In experiments on NiAl (Pm-3m), the volume is 11.96 Å³/atom (diffraction). LDA gives B2 nickel monoaluminide in No. 221 a volume of 11.4 Å³ per atom.
r2SCAN gives monoclinic VAu5 in No. 10 (-0.75% biaxial strain in the (001) plane) a volume of 17.2 Å³ per atom.
r2SCAN gives hexagonal PrAuSi in No. 186 a volume of 22.5 Å³ per atom.
r2SCAN predicts that tetragonal TaIn2 in No. 123 has a volume of 21.5 Å³ per atom.